Simulation summary

| formula | space group | system | functional | remark | result | measured |
|---|---|---|---|---|---|---|
| MnPSe3 | R-3 | - | r2SCAN0 | - | formation energy -0.66 eV/atom | - |
| B20 RuGe | No. 198 | - | DFT-PBEsol | - | volume 14.1 Å³/atom | - |
| MgB4 | Pnma | - | revPBE | - | theoretical least direct gap 0.76 eV | - |
| RbSb | No. 19 | - | hybrid DFT (HSE06) | - | lattice constant a 7.257 Å; lattice constant b 7.496 Å; lattice constant c 12.903 Å | a = 7.315, b = 7.197, c = 12.815 Å (on the paper's own axes) |
| LaCuOSe | No. 129 | r2SCAN-optimized structure | LC-ωPBE | - | theoretical band gap 7.33 eV | band gap 2.82 eV (tetragonal, direct) |
| ICl | No. 14 | - | revPBE | it relaxed far from the starting structure | lattice constant a 14.148 Å; lattice constant b 7.143 Å; lattice constant c 12.063 Å; cell angle β 107.75 degrees | - |
| α-Sn | - | - | OFR2 | - | bulk modulus 30 GPa | bulk modulus 42.5 GPa (semiconducting form) |
| PrNi₅ | No. 191 | - | vdW-DF2 | 4f moments left out | magnetic moment 0.24 μB/atom | - |
| HgIn₂Se₄ | No. 82 | - | optB86b-vdW | - | theoretical band gap 0.47 eV | band gap 1.58 eV (experimental column of Table 2) |
| CuAu-type NbIr | - | - | revTPSS | - | volume 15.6 Å³/atom | volume 15.68 Å³/atom (diffraction) |
| wurtzite-derived Zn₂PN₃ | - | - | rVV10 | - | lattice constant a 9.442 Å; lattice constant b 5.523 Å; lattice constant c 5.018 Å | a = 9.378, b = 5.477, c = 4.924 Å (powder X-ray diffraction, on the paper's own axes) |
| GdC2 | I4/mmm | - | optB86b-vdW | in its own antiferromagnetic order | magnetic moment 0.00 μB/atom | - |
| LaIr₃ | No. 166 | - | r2SCANh | - | lattice constant a 5.372 Å; lattice constant c 26.510 Å | a = 5.32, c = 26.34 Å (rhombohedral PuNi3 type, hexagonal setting, diffraction) |
| ZrAu₂ | No. 139 | - | optB86b-vdW | - | spin moment of Zr 0.00 μB | - |
| Cs₅P₅Se₁₂ | No. 81 | r2SCAN+rVV10 optimized structure | PBE0 | - | theoretical band gap 2.86 eV | optical gap 2.17 eV (approximate absorption edge) |
| cubic perovskite TlMnCl₃ | - | - | LAK | - | isotropic shear modulus 18.7 GPa; isotropic Young's modulus 48.6 GPa; isotropic Poisson's ratio 0.302; elastic constant C11 67.6 GPa; elastic constant C12 27.7 GPa; elastic constant C13 27.7 GPa | - |